NiNbP₂ (P6₃/mmc) | HSE06 | frequency of the lowest Γ-point optical mode (negative values denote imaginary frequencies) 128.3 cm^-1
Ca₄AuCu (I422) | vdW-DF3-opt2 | cell volume per atom 28.1 Å3/atom
NaLaTi₂O₆ (R3) | PBEsol | cell volume per atom 11.4 Å3/atom
Cd₂SnSiP₄ (I4̄), constrained to the Hg₂SnSiP₄ lattice | PBEsol+D3 | theoretical min. direct gap 1.286 eV
RbCsS (F-43m) | PBEsol | density 3.437 g/cm^3 | average nearest-neighbor distance 3.400 Å | a 7.852 Å | average distance from the Cs site to its 4 nearest neighbors 3.400 Å
L12 TiAl₃ (Pm3̄m), uniaxial strain ε = -0.5% along [110] | vdW-DF3-opt1 | theoretical band-gap energy 0.00 eV; vs experiment: unstrained TiAl3 (phase not stated): band gap 0 eV (metallic, no gap)
CaAgSeI (R-3m), on the lattice of CaAgTeI | HSE06+D3 | theoretical min. direct gap 2.364 eV
NbWSi (Fmmm) | LDA | DOS near E_F (about ±0.2 eV) 0.803 states/eV per atom
Cu₂SnTe₃ (Imm2), under biaxial strain of +3% in the (010) plane | r²SCAN | a 4.493 Å | length of lattice vector b 12.73 Å | c-axis length 6.264 Å | density 5.826 g/cm^3 | average nearest-neighbor distance 2.637 Å | smallest first-neighbour distance of copper 2.602 Å; vs experiment: Cu2SnTe3 (Imm2): a = 4.274, b = 12.833 Å (powder XRD, on the paper's own axes); unstrained Cu2SnTe3 (cubic, F-43m): density 6.29 g/cm³ (X-ray density, X-ray diffraction)
RuCuGa2 (P4/mmm) | LDA (remark: doubtful) | Fermi velocity averaged over the Fermi surface 5.312 10⁵ m/s
Al₄AuCu (I422), constrained to the Mg₄AuCu lattice | LDA (remark: doubtful) | DOS near E_F (about ±0.2 eV) 0.417 states/eV per atom
Cs₃RbS₂ (P4̄m2), external pressure of 0.5 GPa | PBEsol | frequency of the lowest Γ-point optical mode (negative values denote imaginary frequencies) 40.21 cm^-1 | average electronic part of the relative permittivity 3.612 | directionally averaged long-wavelength refractive index 1.901 | birefringence Δn (n_e − n_o) -0.001
Y₄GaPS₂ (P2/m) | r²SCAN+SOC | DOS near E_F (about ±0.2 eV) 0.225 states/eV per atom
ScTaN₂O (Pmc2₁) | HSE06 | theoretical band-gap energy 2.46 eV
L12 TiIr3 (Pm-3m), at 10 GPa | vdW-DF2 (remark: without LO-TO splitting) | highest-frequency Γ mode without LO–TO splitting 178 cm^-1
Sn7Ge (Cm) | SOGGA | cell volume per atom 32.8 Å3/atom